Simulation summary

La2NpO6 (space group Fddd) by DFT (r2SCAN) => mean atomic volume 14.4 Å^3/atom
Cl2Co3HgO11Si4 (space group Cm) by r2SCAN+U+rVV10 => mean atomic volume 13.1 Å^3/atom
rhombohedral aluminum carbide by DFT (r2SCAN) => mean atomic volume 11.5 Å^3/atom; vs measured: volume 11.42 Å³/atom (diffraction)
FeMgO2 (space group Amm2) by r2SCAN+U => mean atomic volume 11.5 Å^3/atom
ErNaO8Pd6 (space group Pm-3) by DFT (r2SCAN) => mean atomic volume 11.8 Å^3/atom
IrSnTe (space group P2_1/c) by r2SCAN+rVV10 => mean atomic volume 22.5 Å^3/atom
A-type thulium oxyorthosilicate by DFT (r2SCAN) => mean atomic volume 12.1 Å^3/atom; vs measured: volume 12.20 Å³/atom (diffraction)
B4NiY (space group Pbam) by DFT (r2SCAN) => mean atomic volume 9.6 Å^3/atom
TaMo (space group Pm-3m) by DFT (r2SCAN) => mean atomic volume 16.6 Å^3/atom
NaSnGe4N7 (space group P31c), no spin by DFT (r2SCAN) => mean atomic volume 12.2 Å^3/atom
BaSeSn2Y2 (space group Pmmn) by r2SCAN+rVV10 => mean atomic volume 29.8 Å^3/atom
Pd2Cu8AgAu13 (space group Cmm2) by DFT (r2SCAN) => mean atomic volume 15.3 Å^3/atom